CaF₂ (calcium fluoride) (space group Fm-3m), (111)-oriented surface, 9.6 Å film by HSE06@PBE => ionization potential 9.8 eV [observed: CaF2 (Fm-3m): ionisation energy = 11.96 eV (printed as work function, Fermi energy plus half the gap)]
Ba2ZnGe2O7 (space group P-421m), neutral Ba vacancy, 24-atom cell, from the pure elements by DFT (PBEsol) => formation enthalpy 10.0 eV
alpha-cristobalite SiO2 (space group P41212), (001) surface, 8.9 Å film by PW91 => CBM depth below vacuum 4.7 eV [observed: SiO2 (phase not stated): electron affinity = 0.9 eV]
CrNbO4 (space group I41md), (110) surface, 4.7 Å film by DFT (PBE) => calculated E_gap 0.8 eV [observed: bulk CrNbO4 (alloy, P42/mnm): band gap = 2.39 eV (UV-vis diffuse reflectance)]
HfSSe (space group P-3m1), neutral Se vacancy, 24-atom cell by DFT (PBE) (remark: doubtful: the moment doesn't fit the electron count, so bands are partly filled on this k-mesh) => total spin magnetic moment of the cell 1.512 μ_B, largest local magnetic moment (spin contribution) 0.494 μ_B
HfIn₂MgO₆ (11-20) surface (space group P-3m1), 5.2 Å film by DFT (PBEsol) => ionization potential 5.6 eV
ZrHf (11-20) surface (space group P-6m2), 9.5 Å film by r2SCAN meta-GGA (remark: doubtful: it includes the strain energy of another functional's geometry) => specific surface energy 1.8 J m-2
trigonal Ge₂Bi₂Te₅, neutral Ge self-interstitial, 36-atom cell by r²SCAN+rVV10 => calculated maximum bandgap in the neighbourhood of the Fermi energy 0.561 eV, calculated highest occupied to lowest unoccupied eigenvalue gap 0.000 eV
Hf₄N₃ (11-20) surface (space group R3m), 6.4 Å film by DFT (PBE) => specific surface energy 2.3 J m-2
MoZrHf₂O₈ (space group Amm2), neutral vacancy on the O sublattice (site 4 of 6), 24-atom cell by WC => total spin magnetic moment of the cell 5.997 μ_B, largest local magnetic moment (spin contribution) 2.388 μ_B
PtZrHfS₆, neutral Hf antisite on the Pt site in a sheet, 36-atom cell by r²SCAN+rVV10 => CBM depth below vacuum 5.2 eV
zinc-blende GaAs (space group F-43m), (110) surface, 22.4 Å film by HSE06@PBE => ionization potential 5.2 eV [observed: ionisation energy = 5.47 eV ((110) face)]
NiAs-type SnIr (10-10) surface (space group P6₃/mmc), 3.5 Å film by r2SCAN meta-GGA (remark: doubtful: it includes the strain energy of another functional's geometry) => specific surface energy 1.5 J m-2
PbHgPt₁₀Si₂ (space group Pmmm), neutral Pb antisite on the Pt site (site 3 of 4), 28-atom cell, from the pure elements by DFT-LDA (remark: doubtful: it includes the strain energy of another functional's geometry) => formation enthalpy 0.5 eV
Li₄NH (lithium nitride hydride) (space group C2/c), N-site O, 1 in 4 by DFT (PBE) (remark: doubtful: it includes the strain energy of another functional's geometry) => energy of substitution -2.5 eV
alpha-PbF2 (space group Pnma), (010) surface, 9.6 Å film by r2SCAN meta-GGA => ionization potential 6.3 eV
Al₄GaPAs₄ (space group R3m), neutral vacancy on the As sublattice (site 2 of 4), 40-atom cell, from the pure elements by r²SCAN+D3(BJ) (remark: doubtful: it includes the strain energy of another functional's geometry) => formation enthalpy 3.9 eV
Li₄NF (space group I4₁/a), neutral vacancy on the N sublattice, 24-atom cell, from the pure elements by PBE+D3(BJ) (remark: doubtful: it includes the strain energy of another functional's geometry) => formation enthalpy 3.9 eV
ZrSiN₂F₂, (010) film, about 7 Å thick (on the ordered crystal's own axes), with Cl for the outermost F by DFT (PBEsol) => CBM depth below vacuum 3.2 eV
Mg2GaAl3O8 (space group R-3m), Ge substituting for Al, 1 in 6 by DFT (PBE) (remark: doubtful: it includes the strain energy of another functional's geometry) => energy of substitution 5.7 eV
Zr₃Si₂ (space group P4/mbm) by r2SCAN meta-GGA => DOS within ~0.2 eV of EF 0.716 states/eV per atom
Al₂NP (11-20) surface (space group R3m), 3.4 Å film by PET-OMAD-S (machine-learned potential) => specific surface energy 0.6 J m-2
CdI2-type hafnium disulphide, sheet, 2 layers by PBE+D3(BJ) => CBM depth below vacuum 5.2 eV
CuAu-ordered GaAlN₂, neutral vacancy on the N sublattice, 32-atom cell by r2SCAN meta-GGA => total spin magnetic moment of the cell 1 μ_B, largest local magnetic moment (spin contribution) 0.068 μ_B
TiZrSr₂O₆ (space group I4/m), O-site Cl (6-fold site), 1 in 24 by DFT (PBEsol) => length of lattice vector a 5.610 Å, c lattice constant 8.322 Å, mean dopant-site bond length (CN = 2) 2.395 Å, lattice volume change on a per-atom basis 2.930 %
Sn2NBr (space group Pmn21) by PET-MAD-S 1.6+D3(BJ) (machine-learned potential) => formation energy -0.2 eV atom⁻¹
SnSi₂Ge₃ (11-20) surface (space group P3m1), 8.1 Å film, hydrogen-capped by DFT (PBEsol) => γ (relative to bulk and molecular H₂) 0.210 J m-2
1T-nickel ditelluride (10-10) surface, 10.0 Å film by PET-OMat-S (machine-learned potential) => specific surface energy 0.4 J m-2
B2 AlIr, Al-site Sn, 1 in 16 by PET-OMAD-S (machine-learned potential) => energy of substitution 2.6 eV
SiGe₅N₈ (space group Cc), neutral vacancy on the Ge sublattice (site 3 of 5), 28-atom cell by r2SCAN meta-GGA => total spin magnetic moment of the cell 4 μ_B, largest local magnetic moment (spin contribution) 0.706 μ_B
SnSb₂Te₄ (space group R-3m), neutral Te antisite on the Sn site, 28-atom cell by rev-vdW-DF2 (remark: doubtful) => total spin magnetic moment of the cell 0.276 μ_B, largest local magnetic moment (spin contribution) 0.056 μ_B
tetragonal molybdenum dioxide (100) surface, 11.7 Å film by DFT (PBE) => nearest-neighbor distance averaged over all atoms 1.974 Å, vertical distance between the film's topmost and bottommost nuclei 11.35 Å, shortest interatomic contact 1.915 Å